First-principles data

[GGA-PBE] gadolinium copper oxide [I4/mmm], biaxially strained by -1.5% in the (001) plane: volume = 13 Å³/atom; vs expt.: unstrained Gd2CuO4 (I4/mmm): volume = 12.85 Å³/atom (diffraction)